We ran DFT-r2SCAN on Cs6Rb2HfSnO8 (space group P1, #1) and found that its bulk modulus is 22 GPa.
We ran r²SCAN+U on the magnesium vanadium oxide MgVO2 (space group R-3m, #166) and found that its free path beyond which half of the heat is carried at 300 K by the Boltzmann equation in r2SCAN+U is 29.2 nm and its share of the heat-carrying phonons' scattering that is by four-phonon collisions at 300 K by the Boltzmann equation in r2SCAN+U is 11.5 %.
When Ga6Ge4O15 (space group P3, #143) is calculated with DFT-r2SCAN, the volume is 12 Å³/atom.
We ran r²SCAN+U on copper metagermanate (CuGeO3) (space group R-3, #148) and found that its free path beyond which half of the heat is carried at 300 K by the Boltzmann equation in r2SCAN+U is 39.6 nm and its share of the heat-carrying phonons' scattering that is by four-phonon collisions at 300 K by the Boltzmann equation in r2SCAN+U is 28.3 %.
When the radium strontium molybdenum oxide Ra2SrMoO6 (space group I4/m, #87) is calculated with r²SCAN+U, the density is 7.44 g/cm³ and the energy above competing phases is -60 meV/atom.
When SbAsSe3 (space group C2, #5) is calculated with r²SCAN+rVV10, the formation energy is -0.2 eV/atom.
When the lead platinum sulfide PbPtS (space group P213, #198) is calculated with DFT-HSE06, the theoretical least direct gap is 0.69 eV.
When BaWNF5 (space group P21) is calculated with HSEsol, the formation energy is -2.8 eV/atom.
When ordered Mg0.25Zn0.75Sb (space group Pc, #7) (temperature: 300) is calculated with derived from AMSET without the carriers' screening of phonons (r²SCAN's bands fitted to HSE06's, with spin-orbit coupling), and from the phonons' Boltzmann equation (r²SCAN+rVV10), the peak figure of merit with holes at 600 K for the lattice scaled from 300 K is 0.9.
We ran time-dependent r²SCAN on the tungsten iridium boride W5Ir2B14 (space group P21/m, #11) and found that its main peak of electron energy loss by TDDFT is 26.3 eV.
We ran DFT-r2SCAN on CuB3SeS3 (space group C2/m) and found that its lattice thermal conductivity along a at 300 K by the Boltzmann equation in r2SCAN is 1.57 W/(m K), its lattice thermal conductivity along b at 300 K by the Boltzmann equation in r2SCAN is 5.57 W/(m K), its lattice thermal conductivity along c at 300 K by the Boltzmann equation in r2SCAN is 2.36 W/(m K), its free path beyond which half of the heat is carried at 300 K by the Boltzmann equation in r2SCAN is 12.4 nm, its mean lattice thermal conductivity with one isotope of each element at 300 K by the Boltzmann equation in r2SCAN is 3.31 W/(m K) and its share of the heat-carrying phonons' scattering that is by four-phonon collisions at 300 K by the Boltzmann equation in r2SCAN is 16.9 %.
We ran DFT-r2SCAN on Ca3InO (space group Pm-3m) and found that its bulk modulus is 54 GPa.
We ran DFT-PBEsol on the Li-Ir compound Li4Ir (space group I4/m, #87) and found that its theoretical band gap is 0.0 eV.
When ordered Sn0.125Ge0.875Te (space group R3m, #160) is calculated with DFT-r2SCAN, the electronic permittivity is 36.44.
We ran r²SCAN+U on ordered Rb0.5Na0.5MoO2 (space group P2/m, #10) and found that its theoretical band gap is 2.6 eV.
We ran derived from AMSET without the carriers' screening of phonons (r²SCAN's bands fitted to HSE06's, with spin-orbit coupling), and from the phonons' Boltzmann equation (r²SCAN) on the palladium tin oxide Pd3SnO8 (space group P21/c, #14) and found that its peak figure of merit with electrons at 900 K for the lattice scaled from 300 K is 0.19.
We ran DFT-r2SCAN on the (100) surface plane of nickel zinc aluminum germanide Ni3ZnAlGe5 (space group Immm, #71) (without spin polarization) and found that its surface energy is 1.0 J/m2.
We ran DFT-HSE06 on vanadium difluoride (VF2) (space group Pbcn, #60) and found that its volume is 12 Å³/atom. In the lab, VF2 (P42/mnm) shows a volume of 12.44 Å³/atom (diffraction).
We ran DFT-r2SCAN on the strontium zinc aluminum germanide SrZn2Al2Ge2 (space group R-3m, #166) and found that its formation energy is -0.1 eV/atom.
We ran r²SCAN+rVV10 on ordered Ga0.25Al0.75P (space group Cm, #8) and found that its density is 2.80 g/cm³, its energy above competing phases is 9 meV/atom and its cohesive energy is 4.22 eV/atom.
When the yttrium copper oxide YCuO2 (space group R-3m, #166) (temperature: 300) is calculated with Boltzmann equation in PET-MAD, on a structure that the potential relaxed and DFT didn't, the mean lattice thermal conductivity at 300 K by the Boltzmann equation in a learned potential is 21.35 W/(m K), the lattice thermal conductivity in its best direction at 300 K by the Boltzmann equation in a learned potential is 24.82 W/(m K), the lattice thermal conductivity in its worst direction at 300 K by the Boltzmann equation in a learned potential is 19.62 W/(m K), the ratio of the best direction's lattice thermal conductivity to the worst's at 300 K by the Boltzmann equation in a learned potential is 1.26, the mean lattice thermal conductivity with one isotope of each element at 300 K by the Boltzmann equation in a learned potential is 21.57 W/(m K) and the mean width of the phonons, as a share of their frequency, at 300 K by the Boltzmann equation in a learned potential is 1.63 %.
We ran r²SCAN+rVV10 on Pb4MgSe5 (space group I4) and found that its formation energy is -0.8 eV/atom.
When the vanadium beryllium nitride V3BeN (space group Cmcm, #63) is calculated with DFT-r2SCAN, the volume is 10 Å³/atom.
When Mg3WN4 (space group Pmn21) is calculated with DFT-r2SCAN, the lattice thermal conductivity along a at 300 K by the Boltzmann equation in r2SCAN is 38.73 W/(m K), the lattice thermal conductivity along b at 300 K by the Boltzmann equation in r2SCAN is 31.68 W/(m K), the lattice thermal conductivity along c at 300 K by the Boltzmann equation in r2SCAN is 41.81 W/(m K), the free path beyond which half of the heat is carried at 300 K by the Boltzmann equation in r2SCAN is 207.2 nm, the mean lattice thermal conductivity with one isotope of each element at 300 K by the Boltzmann equation in r2SCAN is 38.80 W/(m K) and the share of the heat-carrying phonons' scattering that is by four-phonon collisions at 300 K by the Boltzmann equation in r2SCAN is 2.2 %.